WMoTe$_4$ in P$\bar{6}$m2 was studied in rev-vdW-DF2, where its volumetric mass density equals 8.516 g cm⁻³, its ⟨d$_{NN}$⟩ equals 2.733 Å, its unit-cell edge length a equals 3.541 Å, its cell parameter along the c axis equals 14.19 Å and its average Te-site bond length (3 nearest neighbors) equals 2.733 Å.
Li2AlPTe in P4/mmm was studied in PBEsol, where its volumetric mass density equals 3.459 g cm⁻³, its ⟨d$_{NN}$⟩ equals 2.527 Å, its unit-cell edge length a equals 3.558 Å, its cell parameter along the c axis equals 7.563 Å and its average Al-site bond length (4 nearest neighbors) equals 2.516 Å.
CoAgCu4 in Pm was studied in PBEsol, where its volumetric mass density equals 9.601 g cm⁻³, its ⟨d$_{NN}$⟩ equals 2.507 Å, its unit-cell edge length a equals 4.475 Å, its b equals 2.574 Å, its cell parameter along the c axis equals 6.322 Å and its lattice angle β of the conventional cell equals 91.05 degrees.
Within PBE+D3(BJ), tungsten niobium rhenium sulfide (WNb2ReS8) in P-6m2 is found to have a volumetric mass density of 6.317 g cm⁻³, a ⟨d$_{NN}$⟩ of 2.428 Å, a unit-cell edge length a of 3.237 Å, a cell parameter along the c axis of 23.54 Å and an average Nb-site bond length (6 nearest neighbors) of 2.450 Å.
Within PBEsol, ZrWTi$_2$O$_8$ in Pmmm is found to have a volumetric mass density of 6.139 g cm⁻³, a ⟨d$_{NN}$⟩ of 1.982 Å, a unit-cell edge length a of 3.027 Å, a b of 6.605 Å, a cell parameter along the c axis of 6.747 Å and an average Zr-site bond length (6 nearest neighbors) of 2.046 Å.
Within PBEsol, RhNiCuAl$_3$ in P4mm is found to have a volumetric mass density of 6.720 g cm⁻³, a ⟨d$_{NN}$⟩ of 2.525 Å, a unit-cell edge length a of 2.942 Å, a cell parameter along the c axis of 8.740 Å and an average Rh-site bond length (14 nearest neighbors) of 2.725 Å.
Within PBE, Ru$_2$CoPtSi$_8$ in P4mm is found to have a volumetric mass density of 6.356 g cm⁻³, a ⟨d$_{NN}$⟩ of 2.403 Å, a unit-cell edge length a of 3.840 Å, a cell parameter along the c axis of 12.06 Å and an average Pt-site bond length (8 nearest neighbors) of 2.518 Å.
wurtzite InP in P63mc was studied in PBE, where its volumetric mass density equals 4.578 g cm⁻³, its ⟨d$_{NN}$⟩ equals 2.578 Å, its unit-cell edge length a equals 4.206 Å, its cell parameter along the c axis equals 6.902 Å and its shortest distance between indium and a neighbouring atom equals 2.578 Å. When InP (F-43m) is measured, the density is 4.79 g/cm³ (300 K). When InP (P63mc) is measured, a = 4.142, c = 6.801 Å (nanostructure, X-ray diffraction).
BaCoAgIn$_2$ in I4mm was studied in PBEsol, where its volumetric mass density equals 7.516 g cm⁻³, its ⟨d$_{NN}$⟩ equals 2.756 Å, its unit-cell edge length a equals 4.541 Å, its cell parameter along the c axis equals 11.44 Å and its average Co-site bond length (5 nearest neighbors) equals 2.593 Å.
Ru5Co in P-6m2 was studied in PBEsol, where its volumetric mass density equals 12.11 g cm⁻³, its ⟨d$_{NN}$⟩ equals 2.577 Å, its unit-cell edge length a equals 2.672 Å, its cell parameter along the c axis equals 12.51 Å and its average Co-site bond length (12 nearest neighbors) equals 2.604 Å.
InGa$_3$Te$_4$ in P3m1 was studied in r2SCAN+D3(BJ), where its volumetric mass density equals 5.468 g cm⁻³, its ⟨d$_{NN}$⟩ equals 2.614 Å, its unit-cell edge length a equals 4.129 Å, its cell parameter along the c axis equals 17.16 Å and its average Te-site bond length (3 nearest neighbors) equals 2.712 Å.
WAg in Cmmm was studied in PBEsol, where its volumetric mass density equals 15.16 g cm⁻³, its ⟨d$_{NN}$⟩ equals 2.652 Å, its unit-cell edge length a equals 3.241 Å, its b equals 4.198 Å, its cell parameter along the c axis equals 4.697 Å and its average W-site bond length (12 nearest neighbors) equals 2.885 Å.